Simulation summary

trigonal GeO$_8$Ti$_3$ (space group P312), ε_[0001] = -4.5%, uniaxial by PET-OMat-S+D3(BJ) (machine-learned potential) -> wavenumber of the lowest-lying optical phonon at the Brillouin zone centre (negative if imaginary) -71.50 cm^-1
orthorhombic perovskite F$_3$MgNa, (001) in-plane biaxial strain of +2.25% by DFT (PBEsol) -> wavenumber of the lowest-lying optical phonon at the Brillouin zone centre (negative if imaginary) 87.43 cm^-1, average high-frequency dielectric constant 1.981, directionally averaged long-wavelength refractive index 1.408 [observed: unstrained F3MgNa (neighborite, Pnma): refractive index = 1.364 (at 589 nm, mean index)]
hcp Mn (space group P6$_3$/mmc) by MACE-MPA-0 (machine-learned potential) -> wavenumber of the lowest-lying optical phonon at the Brillouin zone centre (negative if imaginary) 132.3 cm^-1
C (space group Fd-3m), +1% biaxial strain in the (110) plane by AIREBO (force field) -> wavenumber of the lowest-lying optical phonon at the Brillouin zone centre (negative if imaginary) 1567 cm^-1
orthorhombic Al$_7$CoW$_4$ (space group Imm2) by EAM (force field) (remark: doubtful: it relaxed to a cell whose proportions differ from the given one's by over 8%) -> wavenumber of the lowest-lying optical phonon at the Brillouin zone centre (negative if imaginary) 44.39 cm^-1
orthorhombic O$_3$PbPd$_2$ (space group Cmmm) by MACE-MPA-0 (machine-learned potential) -> wavenumber of the lowest-lying optical phonon at the Brillouin zone centre (negative if imaginary) -224.9 cm^-1
tetragonal CaGa$_2$Se$_4$ (space group I$\bar{4}$) by DFT (LDA) -> wavenumber of the lowest-lying optical phonon at the Brillouin zone centre (negative if imaginary) 74.74 cm^-1
rhombohedral ordered In$_{0.4}$Ga$_{0.6}$As (space group R3m), lattice parameters set to In$_2$Ga$_3$P$_5$ values by DFT (PBEsol) -> wavenumber of the lowest-lying optical phonon at the Brillouin zone centre (negative if imaginary) 18.46 cm^-1
EuAg3 (space group Fm-3m) by PET-OMat-S (machine-learned potential) -> wavenumber of the lowest-lying optical phonon at the Brillouin zone centre (negative if imaginary) 65.91 cm^-1
orthorhombic Si$_2$VZr (space group Pmc2$_1$) by PET-OMAD-S (machine-learned potential) -> wavenumber of the lowest-lying optical phonon at the Brillouin zone centre (negative if imaginary) 142.2 cm^-1
rock-salt LiCl (space group Fm-3m), +2.4% biaxial strain in the (110) plane, other dimensions held by DFT (PBEsol) -> wavenumber of the lowest-lying optical phonon at the Brillouin zone centre (negative if imaginary) 157.3 cm^-1, average high-frequency dielectric constant 3.017, directionally averaged long-wavelength refractive index 1.737 [observed: unstrained LiCl (Fm-3m): electronic permittivity = 2.75, refractive index = 1.662 (at 589.3 nm, immersion method)]
tetragonal Si$_2$Zr (space group I4/mmm) by DFT (r2SCAN) -> wavenumber of the lowest-lying optical phonon at the Brillouin zone centre (negative if imaginary) 169.4 cm^-1